DFT results

With PET-MAD-S 1.6 (machine-learned potential), we obtain for LaYGa2Al2(11-20) (P-3m1) (d_slab = 8.6 Å) a surface energy of 1.4 J/m2.
Calculations on Co_Zn in zincblende zinc monosulfide (F-43m) (x_Co = 12.5%) with PBEsol+DMFT yield a largest lasting moment of a d shell in the paramagnet of 2.823 μB and a largest instantaneous moment of a d shell of 2.860 μB.
Calculations on the (110) surface of NiCuZnAl (F-43m) (8.2 Å film) with DFT-LDA yield a density of states within about 0.2 eV of the Fermi level of 0.389 states/eV per atom.
Experiment gives bulk SrBiO2Cl (Cmcm) a band gap of 3.5 eV (powder). With TM, we obtain for SrBiO2Cl(010) (P21/m) (d_slab = 6.3 Å) a calculated smallest direct gap of 3.361 eV.
With DFT-LDA, we obtain for Sc5CuZn4(101) (P4/mmm) (d_slab = 9.6 Å) (remark: doubtful: it includes the strain energy of another functional's geometry) a surface energy of 1.8 J/m2.
Calculations on MgYAuAg(110) (F-43m) (d_slab = 9.7 Å) with DFT (PBEsol) yield a calculated band gap of 0.0 eV.
Calculations on sodium tetrathioarsenate (Na3AsS4) (Pmn21) with TPSS yield a median energy of the optical transitions of 6.724 eV.
With LDA (VWN), we obtain for a two-dimensional crystal of In2PbF4 (I4/mmm) (4-layer-thick film) a calculated smallest direct gap of 1.746 eV.
With PET-MAD-S 1.6 (machine-learned potential), we obtain for a neutral Ta vacancy in TaIr5 (Cmmm) (36-atom cell, Ta-rich) a formation energy of 5.0 eV.
Calculations on the (110) surface of Fr2Se3 (Cmc21) (13.0 Å film) with HSE06 hybrid DFT yield an electron affinity of 2.2 eV.
Calculations on CaLaPd4Ge2(11-20) (P-6m2) (d_slab = 4.3 Å) with r2SCAN meta-GGA yield a work function of 3.4 eV.
With MACE-MPA-0 (machine-learned potential), we obtain for RhGa4Al (I4/mcm) a shear modulus (Hill average) of 39.86 GPa, a Young's modulus (Hill average) of 103.7 GPa, an elastic constant C11 of 132.4 GPa, an elastic constant C12 of 56.03 GPa, an elastic constant C13 of 52.44 GPa and an elastic constant C33 of 205.1 GPa.